Simulation summary

Within LDA, In3Au (Fm-3m) is found to have a volume per atom of 22.1 A^3/atom.
Within PBE+D3(BJ), orthorhombic GaAl2PN4 (Pmm2) is found to have a volume per atom of 12.5 A^3/atom.
Within PBE+U, orthorhombic BaEuSi4 (Pnma) is found to have a volume per atom of 26.8 A^3/atom.
Mo3P (I-42m) (-0.5% biaxial strain in the (001) plane) was studied in PET-OMAD-S (machine-learned potential), where its volume per atom equals 14.2 A^3/atom. Measurements on unstrained Mo3P (I-42m) find a volume of 14.46 Å³/atom (173 K, diffraction).
Within GGA-PBEsol, tetragonal Ta2O5 (I4/mmm) (at 4 GPa) is found to have a volume per atom of 18.4 A^3/atom. In the lab, Ta2O5 (Pmmm) at ambient pressure shows a volume of 12.73 Å³/atom (diffraction).
Within r²SCAN, orthorhombic Hf3GeO8 (Pmmm) is found to have a volume per atom of 11.7 A^3/atom.
GeTi3O8 (P312) (-3% uniaxial strain along [0001]) was studied in GFN1-xTB (tight binding), where its volume per atom equals 20.5 A^3/atom.
Ni6InAs (P4/mmm) (+1.2% biaxial strain in the (100) plane) was studied in GGA-PBEsol, where its volume per atom equals 11.9 A^3/atom.
tetragonal RhCo3Ni4Al8 (P4/mmm) (+2.4% uniaxial strain along [001]) was studied in LDA, where its volume per atom equals 11.4 A^3/atom.
perovskite CaRuO3 (-0.8% uniaxial strain along [100]) was studied in GGA-PBEsol, where its volume per atom equals 11.1 A^3/atom. In experiments on unstrained CaRuO3 (Pnma), the volume is 11.29 Å³/atom (diffraction).
Within rigid-ion Morse (force field), orthorhombic SnSi3O8 (Immm) (-1% biaxial strain in the (001) plane) is found to have a volume per atom of 9.1 A^3/atom.
tetragonal MgZr11Si8 (P4/m) was studied in GGA-PBE, where its volume per atom equals 18.6 A^3/atom.
Within SevenNet-0 (machine-learned potential), tetragonal GeSc2Se2Te2 (I-4m2) is found to have a volume per atom of 26.6 A^3/atom.
Within EAM (force field), orthorhombic WMo (Cmmm) (-3% biaxial strain in the (100) plane) is found to have a volume per atom of 15.2 A^3/atom.
monoclinic Ti5Nb2NiSi8 (Pm) (+1% biaxial strain in the (001) plane) was studied in PET-OMat-S (machine-learned potential), where its volume per atom equals 15.1 A^3/atom.
ZrTa2W3C6 (Cm) (-0.8% uniaxial strain along [010]) was studied in GGA-PBE, where its volume per atom equals 11.1 A^3/atom.
orthorhombic TaNbAsP (Pmm2) (-1.5% biaxial strain in the (001) plane) was studied in r²SCAN, where its volume per atom equals 16.4 A^3/atom.
fcc Sn was studied in LAK, where its volume per atom equals 29.7 A^3/atom. As measured, Sn (I41/amd) has a volume of 27.06 Å³/atom (298 K, diffraction).
Pb2GeS3 (P-3m1) (-2.4% biaxial strain in the (0001) plane) was studied in GGA-PBEsol, where its volume per atom equals 22.7 A^3/atom.
Within PBE+D3(BJ), hexagonal MoReS2Te2 (P-6m2) is found to have a volume per atom of 19.7 A^3/atom.
Within GGA-PBE, rhombohedral In4AlAsSb4 (R3m) is found to have a volume per atom of 33.8 A^3/atom.
Within GGA-PBEsol, monoclinic Ta2Nb4AsP5 (Cm) (+2% uniaxial strain along [010]) is found to have a volume per atom of 15.9 A^3/atom.
Within GFN1-xTB (tight binding), SnGe13 (Cm) (-3% biaxial strain in the (010) plane) is found to have a volume per atom of 24.1 A^3/atom.
Within vdW-DF-C09, 4H-GaSe is found to have a volume per atom of 24.4 A^3/atom. Experimentally, GaSe (P63mc) has a volume of 24.41 Å³/atom (diffraction).
trigonal MgCdPI (P3m1) (+0.5% biaxial strain in the (0001) plane) was studied in PBE+D3(BJ), where its volume per atom equals 30.7 A^3/atom.
trigonal MgZnO2 (P3m1) was studied in GGA-PBE, where its volume per atom equals 12.4 A^3/atom.
orthorhombic Ta4C3N (Fmm2) was studied in GGA-PBEsol, where its volume per atom equals 11.1 A^3/atom.
Within PBE+D3(BJ), monoclinic LiGaCl4 (C2/m) (+3% uniaxial strain along [010]) is found to have a volume per atom of 21.4 A^3/atom.
Within PET-OMAD-S+D3(BJ) (machine-learned potential), 1T-SnSSe (-1% biaxial strain in the (0001) plane) is found to have a volume per atom of 22.1 A^3/atom.
Within SevenNet-l3i5 (machine-learned potential), tetragonal Hf2PtCu (P4/mmm) is found to have a volume per atom of 17.8 A^3/atom.
Within r2SCAN+rVV10, tetragonal Sn4ZnS5 (I4/mmm) is found to have a volume per atom of 24.0 A^3/atom.
Within LDA, TiGe (P63/mmc) (started as wurtzite) is found to have a volume per atom of 20.2 A^3/atom.